Computed values

- L12 NiAu3: PET-OMAD-S (machine-learned potential) average volume per atom 15 Å^3/atom
- PbSbAsO6 [P312]: DFT-PBEsol average volume per atom 14 Å^3/atom
- ordered Ba0.5Sr0.5Hf0.5Zr0.5O3 [P2/m]: SevenNet-l3i5 (machine-learned potential) average volume per atom 15 Å^3/atom
- TaO2 [I41/amd]: MACE-MPA-0 (machine-learned potential) average volume per atom 12 Å^3/atom; vs measured: TaO2 (I41/a): volume 11.31 Å³/atom (diffraction)
- ordered Cd0.5Zn0.5Te [P3m1]: bond-order (force field) average volume per atom 31 Å^3/atom
- InAl2N3 [Cmc21]: DFT-PBEsol average volume per atom 12 Å^3/atom
- PbAs2O6 [P-31m]: DFT-PBE average volume per atom 13 Å^3/atom
- Na2ZnSnO4 [C2/m]: MACE-MPA-0+D3(BJ) (machine-learned potential) average volume per atom 12 Å^3/atom
- NiCuSb2 [P-3m1]: AM05 average volume per atom 18 Å^3/atom; vs measured: volume 18.26 Å³/atom (diffraction)
- ordered AlP0.5As0.5 [R3m]: SevenNet-l3i5 (machine-learned potential) average volume per atom 22 Å^3/atom
- ZrTiO4 [I-4m2]: DFT-PBE average volume per atom 13 Å^3/atom
- CsGaS2-mC16: PET-OMat-S+D3(BJ) (machine-learned potential) average volume per atom 31 Å^3/atom; vs measured: volume 30.83 Å³/atom (diffraction)
- HfZr2SnO8 [P-1]: DFT-PBEsol average volume per atom 13 Å^3/atom
- rock-salt ScSe [Fm-3m]: DFT-PBE average volume per atom 20 Å^3/atom; vs measured: volume 20.09 Å³/atom (diffraction)
- aluminum tantalate (AlTaO4) [Cmc21]: DFT-PBE average volume per atom 12 Å^3/atom; vs measured: AlTaO4 (C2/m): volume 11.73 Å³/atom (diffraction)
- ordered PbSe0.5Te0.5 [R-3m]: PET-OMAD-S (machine-learned potential) average volume per atom 31 Å^3/atom
- AgZr2 [I4/mmm]: DFT-PBEsol average volume per atom 21 Å^3/atom; vs measured: volume 21.08 Å³/atom (diffraction)
- Ga2AlSb3 [Imm2]: DFT-PBEsol average volume per atom 29 Å^3/atom
- ordered Zr0.75Ti0.25O2 [I-42m]: MACE-MPA-0 (machine-learned potential) average volume per atom 12 Å^3/atom
- ordered YTa0.5Nb0.5O4 [C2]: r²SCAN+D3(BJ)-ATM average volume per atom 12 Å^3/atom
- D022 TaPd3: PET-MAD-S 1.6 (machine-learned potential) average volume per atom 15 Å^3/atom; vs measured: volume 15.01 Å³/atom (diffraction)
- HfGeSi2O8 [I-4m2]: DFT-r2SCAN average volume per atom 10 Å^3/atom
- V2MnFe [P4/mmm]: MACE-MPA-0 (machine-learned potential) average volume per atom 12 Å^3/atom
- TiNiCu [I4mm]: EAM (force field) (remark: doubtful: it relaxed to a cell whose proportions differ from the given one's by over 8%) average volume per atom 14 Å^3/atom
- In3Al2GaS3Se3 [Cm]: PBE+D3(BJ) average volume per atom 25 Å^3/atom
- germanium (Ge) [I4/mmm]: PET-OMat-S+D3(BJ) (machine-learned potential) average volume per atom 25 Å^3/atom; vs measured: Ge (Fd-3m): volume 22.63 Å³/atom (diffraction)
- MoWPt3Au3 [I4mm]: DFT-PBE average volume per atom 17 Å^3/atom
- ordered In0.5Al0.5Sb [P3m1]: DFT-PBEsol average volume per atom 32 Å^3/atom
- Sn2PbSiGe4 [Pm]: GFN1-xTB (tight binding) average volume per atom 28 Å^3/atom
- Hf4CN3 [Pm-3m]: SevenNet-0 (machine-learned potential) average volume per atom 12 Å^3/atom
- SnGe2O6 [C2]: MACE-MPA-0+D3(BJ) (machine-learned potential) average volume per atom 15 Å^3/atom
- CuPt-ordered InP0.5As0.5: PET-OMat-S (machine-learned potential) average volume per atom 28 Å^3/atom